DFT results

the (001) RuNiSi2 surface (P2_1) (4.6 Å film) was studied in GGA-PBEsol, where its average nearest-neighbor distance equals 2.353 angstrom, its z_max − z_min of the slab's atomic positions equals 2.954 angstrom and its minimum atomic pair distance r_min equals 2.315 angstrom.

Within r²SCAN, a substitutional silver impurity at the mercury site in HgZn2SeTe2 (Cm) (under +4.5% of biaxial strain in the (10-10) plane (on the ordered crystal's own axes), 1 in 4) is found to have a substitution energy of 0.67 eV.

Within HSE06@PBE, a substitutional nitrogen impurity at the oxygen site (site 6 of 8) in SiO2 (P1) (1 in 16) is found to have a calculated maximum gap around the Fermi energy of 3.323 eV, a calculated HOMO-LUMO gap of 3.207 eV, a cell spin magnetic moment of 1 μ_B and a largest single-site spin moment (m_max) of 0.284 μ_B. In experiments on undoped SiO2 (P3221), the optical gap is 9.65 eV (low-loss EELS onset).

BaLiAgGeSe4 (I-4) was studied in GGA-PBE, where its average electron effective mass equals 0.41 m0.

Within GGA-PBEsol, InGa5PSb5 (Pmm2) is found to have a formation energy per atom of -0.11 eV/atom.

A substitutional tin impurity at the phosphorus site (site 1 of 2) in AgMnPO4 (P-1) (1 in 4) was studied in GGA-PBE, where its substitution energy equals 3.54 eV.

Within rev-vdW-DF2, a substitutional aluminum impurity at the germanium site in GeBiSbTe4 (R3m) (1 in 4) is found to have a substitution energy of -0.22 eV.

Within PBE+D4, the (10-10) wurtzite ZnO surface (8.5 Å film) is found to have a calculated bandgap of 1.03 eV. Measurements on bulk ZnO (wurtzite, P63mc) find a band gap of 3.37 eV.

P substituting for Ge (site 6 of 6) in SnSi2Ge3 (Cm) (16.7% P) was studied in GGA-PBEsol, where its lattice parameter a equals 17.28 angstrom, its b-axis lattice constant equals 4.112 angstrom, its lattice parameter c equals 8.032 angstrom, its mean dopant–neighbour distance over the 4 closest atoms equals 2.419 angstrom and its volume change per atom equals -1.454 %.

Within GGA-PBEsol, the (100) ordered PdGe0.5Si0.5 surface (Pmn2_1) (8.7 Å film) is found to have a work function Φ of 4.66 eV.

the (001) Pt2Mo-type VNi2 surface (Immm) (11.3 Å film) was studied in GGA-PBE, where its DOS near EF (about ±0.2 eV) equals 1.196 states/eV per atom.

A neutral bromine vacancy in MgSn2Br6 (P-31m) (27-atom cell, from the pure elements) was studied in LDA, where its ΔEf equals 2.80 eV.

fcc Au was studied in r²SCAN, where its DOS near EF (about ±0.4 eV) equals 0.289 states/eV per atom, its Hill shear modulus equals 18.65 GPa, its modulus of elasticity (Hill average) equals 53.78 GPa, its c11 equals 169.6 GPa, its c12 equals 147.4 GPa and its c44 equals 26.41 GPa. In experiments on Au (Fm-3m), the shear modulus is 28 GPa (hard), the Young's modulus is 78 GPa (293 K), the C11 is 191 GPa (cubic, single crystal, 298 K, adiabatic), the C12 is 157 GPa (fcc, single crystal, 298 K) and the C44 is 42.2 GPa (fcc).

Within PBE+D3(BJ), the (11-20) Ga2AlBAs4 surface (P3m1) (9.6 Å film) is found to have an E_vac − E_VBM of 4.98 eV.

Within GGA-PBEsol, a substitutional mercury impurity at the gallium site in Ga2S2Te (I4_1md) (1 in 12) is found to have a calculated maximum gap around the Fermi energy of 1.848 eV and a calculated HOMO-LUMO gap of 0.000 eV.

the (100) LaFePtSi2 surface (I-4m2) (4.1 Å film) was studied in MACE-MPA-0 (machine-learned potential), where its surface energy γ equals 1.46 J/m2.